Calculated properties

1. rhombohedral GeS (germanium monosulfide) (R3m, no. 160): HSE06 theoretical smallest direct gap 0.80 eV; vs lab value: GeS (Pnma): smallest direct gap = 1.7 eV (single crystal, 20 K, photoreflectance)